Computed values

Task: estimate the OFR2 result for Ir5Rh4 [I4/mmm].
Answer: density of states within about 0.2 eV of the Fermi level 1.013 states/eV per atom

Task: estimate the hybrid DFT (HSE06) result for the Ba3Ag4Sn2 (010) surface [C2/m] (9.6 Å film).
Answer: density of states within about 0.2 eV of the Fermi level 0.559 states/eV per atom

Task: estimate the vdW-DF2 result for the NiAu2Zn2 (001) surface [C2/m] (5.3 Å film).
Answer: density of states within about 0.2 eV of the Fermi level 0.418 states/eV per atom

Task: estimate the rev-vdW-DF2 result for Hf2GaN [P6_3/mmc].
Answer: density of states within about 0.2 eV of the Fermi level 0.298 states/eV per atom

Q: What does PBEsol+SOC give for UAsS [P4/nmm] (remark: doubtful: the cells may be in different spin or electronic states, so their differences needn't come from the stated change)?
A: The density of states within about 0.2 eV of the Fermi level is 1.622 states/eV per atom, the largest spin moment on one atom is 1.285 μB and the largest orbital moment on one atom, in size is 1.218 μB.
Experimentally, UAsS (P4/nmm) has an ordered moment of 1.24 μB (for U, by neutron scattering).

Task: estimate the DFT (PBEsol) result for the Ti2CrCN2 (010) surface [Immm] (8.3 Å film).
Answer: density of states within about 0.2 eV of the Fermi level 0.507 states/eV per atom, spin polarisation near the Fermi level 44.62 % and largest spin moment on one atom 1.919 μB

Q: What does DFT (r2SCAN) give for the PtCu6 (10-11) surface [R-3m] (10.4 Å film)?
A: The density of states within about 0.2 eV of the Fermi level is 0.324 states/eV per atom.

Task: estimate the DFT (r2SCAN) result for the La2Cu6P3 (10-10) surface [P-62m] (6.2 Å film).
Answer: density of states within about 0.2 eV of the Fermi level 0.329 states/eV per atom